Calculated properties

## FeNi (Pm-3m, #221)
r2SCAN results
remark: doubtful: it includes the strain energy of another functional's geometry
total energy with respect to the CuPt structure type: 31.71 meV per atom

## TiAuCu₂ (P4/mmm, #123), -3% equibiaxial strain in (001)
MACE-MPA-0 (machine-learned potential) results
average volume per atom: 14.5 Å³/atom

## Pb2SSe (R-3m)
LDA results
average volume per atom: 26.1 Å³/atom

## CrTiCN (Cm, #8), +1.5% equibiaxial strain in (001)
LDA results
near-Fermi-level density of states (DOS, window half-width ≈ 0.4 eV): 0.492 states/eV per atom
maximum local spin moment: 1.368 Bohr magnetons

## hexagonal diamond (C), -0.8% equibiaxial strain in (0001)
revPBE+D3(BJ) results
mh* (harmonic average over directions): 0.455 m_0
strain energy: 3.024 meV per atom
average in-plane stress (tensile positive): -11.00 GPa
measured: unstrained C (diamond, Fd-3m): hole mass = 0.75 m_e (300 K, density-of-states)

## YInN₂ (Cmmm, #65)
PET-OMat-S (machine-learned potential) results
remark: without LO-TO splitting
highest optical phonon frequency at Γ: 527 cm⁻¹

## V₂N (I4₁/amd, #141), under +1.12% shear between [110] and [001]
PBEsol results
near-Fermi-level density of states (DOS, window half-width ≈ 0.2 eV): 0.877 states/eV per atom
strain energy: 0.410 meV per atom
shear stress σs: 1.121 GPa

## Sc₂GaAlO₆ (R3, #146)
PW91 results
remark: doubtful: it includes the strain energy of another functional's geometry
enthalpy of formation: -2.97 eV per atom

## ordered Ge₀.₆₂₅Si₀.₃₇₅ (P3m1, #156), uniaxial strain ∥ [11-20]: -2.4%, transverse dimensions constant
PBEsol results
average nearest-neighbor distance: 2.383 Å
shortest Ge–neighbor distance in the first coordination shell: 2.385 Å
longest Ge bond length in the first coordination shell: 2.459 Å

## VNbO4 (Cmmm)
SCAN results
total magnetic moment per atom: 0.33 μB/atom

## Cs5NaSe3 (P-62m), on the lattice of Rb5NaSe3
HSE06@PBE results
calculated band-gap energy: 2.19 eV

## chalcopyrite ZnSnAs₂, external pressure of 1.5 GPa
PBE results
cell parameter a: 5.889 Å
unit-cell edge length c: 11.83 Å
ρ: 5.406 g/cm3
average nearest-neighbor distance: 2.515 Å
shortest Sn–neighbor distance in the first coordination shell: 2.640 Å
longest Sn bond length in the first coordination shell: 2.640 Å
measured: ZnSnAs2 (I-42d) at ambient pressure: a = 5.851, c = 11.703 Å (experimental value quoted from earlier work); ZnSnAs2 (chalcopyrite, I-42d) at ambient pressure: density = 5.53 g/cm³ (pycnometric)

## Cs₂Se₃ (Cmc2₁, #36)
r2SCAN results
calculated band-gap energy: 1.05 eV

## ScSbSe₂Te, two-dimensional (2D) nanosheet
r2SCAN results
remark: doubtful
VBM depth below vacuum: 6.30 eV

## ordered AlP₀.₅As₀.₅ (P-4m2, #115)
GW (G0W0 from PBE) results
calculated band-gap energy: 1.92 eV

## Pb₂HfTiO₆ (Pmm2, #25), +1% biaxial strain parallel to (001), zero out-of-plane strain
PBEsol results
calculated smallest valence-to-conduction band gap at the same k-point: 2.353 eV

## Pb₂Mn₂Te₅ (P-3m1, #164)
r2SCAN+rVV10 results
remark: doubtful: it includes the strain energy of another functional's geometry
enthalpy of formation: -0.40 eV per atom

## K₂Ge₂Br₃I₃ (Pmmm, #47), external pressure of 1.5 GPa
PET-OMat-S (machine-learned potential) results
average volume per atom: 35.9 Å³/atom

## Sr₂TiRuO₆ (P4/mmm, #123), +1.5% equibiaxial strain in (001)
LDA results
near-Fermi-level density of states (DOS, window half-width ≈ 0.2 eV): 0.356 states/eV per atom

## Ca₂TiSnO₆ (P4/mmm, #123)
LDA results
remark: without LO-TO splitting
highest optical phonon frequency at Γ: 862 cm⁻¹

## Zr₃Mo₂VN₆ (P3m1, #156)
PBEsol results
ρ: 7.781 g/cm3
average nearest-neighbor distance: 2.183 Å
cell parameter a: 2.945 Å
unit-cell edge length c: 17.06 Å
mean bond length between the V site and its 6 nearest neighbours: 2.095 Å

## Ca3CoGe2O8 (C2/c)
r2SCAN results
total magnetic moment per atom: 0.00 μB/atom

## NbNiSi (F-43m), at 3 GPa
WC results
near-Fermi-level density of states (DOS, window half-width ≈ 0.2 eV): 0.875 states/eV per atom
average Fermi velocity: 3.302 10⁵ m/s

## TiSnS₂Se₂ (C2/m, #12), uniaxial strain ∥ [010]: +3%, transverse dimensions constant
PBEsol results
calculated band-gap energy: 0.00 eV

## Li₂As₃ (C2/m, #12)
rev-vdW-DF2 results
remark: doubtful: it includes the strain energy of another functional's geometry
enthalpy of formation: -0.25 eV per atom

## Ag2ZnO2 (P21/c)
PW91 results
calculated band-gap energy: 0.00 eV

## HfN (Fm-3m), on the lattice of TiN
PET-MAD-S 1.6 (machine-learned potential) results
Hill-averaged shear modulus GH: 205.3 GPa
E_VRH: 547.8 GPa
elastic modulus C11: 1257 GPa
elastic modulus C12: 196.8 GPa
elastic modulus C44: 95.15 GPa
ν_VRH: 0.334
measured: unstrained HfN (cubic, Fm-3m): shear modulus = 202 GPa, Poisson's ratio = 0.25; unstrained HfN (rock salt, Fm-3m): Young's modulus = 498 GPa (orientation average from single-crystal elastic constants)

## AgMg₄As₃ (P-6m2, #187)
revPBE results
enthalpy of formation: -0.21 eV per atom

## W₆Cr₇ (R-3m, #166), -1.5% equibiaxial strain in (0001)
PBE results
out-of-plane strain ε⊥ for the (0001) orientation: 1.300 %

## TaP (P-6m2, #187), -1.5% equibiaxial strain in (11-20)
r2SCAN results
near-Fermi-level density of states (DOS, window half-width ≈ 0.2 eV): 0.143 states/eV per atom
strain energy: 9.788 meV per atom
average in-plane stress (tensile positive): -6.405 GPa

## ordered Mo₀.₈₇₅W₀.₁₂₅ (Im-3m, #229), under uniaxial strain of -1% in the [001] direction
EAM (force field) results
average volume per atom: 15.6 Å³/atom

## GaAlNP (Pmm2, #25), +0.5% equibiaxial strain in (010)
LDA results
remark: doubtful
near-Fermi-level density of states (DOS, window half-width ≈ 0.2 eV): 0.038 states/eV per atom